Calculated properties

Crystal; Space group; System; Functional; Remark; Result; experimental value
Cs4SiS4; P42/nmc; -; hybrid DFT (HSE06); -; calculated minimum direct band gap 3.72 eV; -
Ca2V3O8; C2/m; -; r²SCAN+U+rVV10; -; mass density 3.87 g cm⁻³; -
La3AlS6; Cmc21; -; DFT (r2SCAN); -; "energy to release solid elemental sulfur 2.29 eV per S atom; first-step mass loss due to S release 7.6 %"; -
(113) Ca2Zn7Al surface; P-4m2; -; DFT (PBEsol); -; surface energy per unit area 1.06 J/m²; -
CsGd2CuTe4; C2/m; -; DFT (r2SCAN); -; "mass density 6.02 g cm⁻³; energy relative to competing phases -4 meV/atom; atomisation energy per atom 4.08 eV/atom"; -
Sc2GeSe; R-3m; -; derived from r²SCAN and from the RPA on formation and cohesion (on r²SCAN's orbitals); -; RPA correction to the DFT formation energy 0.064 eV/atom; -
(201) As4S3 surface; Pnma; -; r²SCAN+rVV10; -; surface energy per unit area 0.17 J/m²; -
AlSiCN; P3m1; -; derived from diffusion Monte Carlo on cohesion (with LDA's fixed nodes) and from the RPA on formation and cohesion (on r²SCAN's orbitals); -; RPA underestimation of the cohesive energy 0.29 eV/atom; -
YRhTe; F-43m; -; DFT (r2SCAN); -; "modulus of rigidity 49 GPa; Young's modulus E 127 GPa"; -
B1 GdAs; -; -; DFT (r2SCAN); the magnetic order is undecided; "maximum on-site magnetic moment 7.03 μ_B; magnetic polarization J 0.00 T; absolute value of the spin polarization at EF 0.00 %; energy change from FM to the most stable non-FM ordering -4.3 meV per magnetic atom"; -
TlOH·H2O; P21/c; -; rev-vdW-DF2; -; heat of formation -0.94 eV/atom; -
(310) Cs3AsS4 surface; I-43m; -; DFT (r2SCAN); perhaps lowered by a distortion; surface energy per unit area 0.25 J/m²; -
Al2SeS2; Cc; -; r²SCAN+rVV10; -; "mass density 2.88 g cm⁻³; atomisation energy per atom 4.42 eV/atom"; -
(01-11) ScAl2F9 surface; P-3m1; -; DFT (r2SCAN); -; surface energy per unit area 0.98 J/m²; -
(221) ScNi3 surface; Pm-3m; -; DFT (r2SCAN); -; electron work function 3.90 eV; -
(110) Sc3Au5 surface; P4/mmm; -; DFT (r2SCAN); -; electron work function 4.13 eV; -
KCuTe; P63/mmc; -; DFT (r2SCAN); -; V/N 28.6 Å³/atom; volume = 28.57 Å³/atom (diffraction)
antifluorite Na2Te; -; -; diffusion Monte Carlo on cohesion (with LDA's fixed nodes); -; DMC cohesive energy 2.69 eV/atom; cohesive energy = 2.52 eV per atom (heats of formation)
Ni5GaAs; P4/mmm; -; r²SCAN+DMFT at 600 K with a fixed double counting; -; magnetic-ion contribution to the states at the poorer edge of the DMFT gap (0 if there is no gap or a wide band sets it) 0.00 %; -
Ca2Ir2O7; Fd-3m; pH: 0; a Pourbaix diagram (r²SCAN, with tabulated energies of ions and oxides); -; "Pourbaix decomposition energy at pH 0 and 1.23 V 0.32 eV/atom; fraction of non-O, non-H atoms dissolved or released as gas at pH 0 and 1.23 V 50 %; Pilling–Bedworth ratio for the O-containing solids formed at pH 0 and 1.23 V 0.5"; -
Sr2GaIrO6; C2/m; -; DFT (r2SCAN); -; V/N 11.9 Å³/atom; -
chalcopyrite CuInS2; -; -; the RPA on a second structure type (on r²SCAN's orbitals); -; "relative energy of the α-NaFeO2 structure type in the random-phase approximation 154 meV/atom; absolute RPA energy difference from the α-NaFeO2-type structure 154 meV/atom"; -
Cd3In2Se6; R3; -; r²SCAN+rVV10; -; net magnetic moment μ 0.00 μB/atom; -
BiMgO3; R3; -; DFT (r2SCAN); -; "mass density 7.41 g cm⁻³; energy relative to competing phases 76 meV/atom; atomisation energy per atom 4.28 eV/atom"; -
zhangpeishanite (BaClF); -; -; diffusion Monte Carlo on cohesion (with LDA's fixed nodes); -; DMC cohesive energy 5.006 eV/atom; -
MoO3; P4/nmm; -; r²SCAN+U; -; heat of formation -1.87 eV/atom; MoO3 (molybdite, Pnma): formation enthalpy = -745.2 kJ/mol (298 K)
CuAlTeS; I212121; -; DFT (r2SCAN); -; K0 67 GPa; -
MgZr5N6; C2/m; -; DFT (r2SCAN); -; net magnetic moment μ 0.00 μB/atom; -
HgCdTe2; R3m; -; hybrid DFT (HSE06); -; calculated VBM–CBM gap 0.59 eV; -
Mn3Pd5Sn2; R-3m; -; DFT (r2SCAN); -; heat of formation -0.52 eV/atom; -
ScNi5; F-43m; -; DFT (r2SCAN); -; "mass density 7.69 g cm⁻³; energy relative to competing phases 41 meV/atom; atomisation energy per atom 4.78 eV/atom; DOS at EF 1.06 per eV per atom"; -
MoZn7; Fm-3m; compare: mixture; LDA against the same mixture relaxed again; -; energy above the competing phase assemblage in the local-density approximation 18 meV/atom; -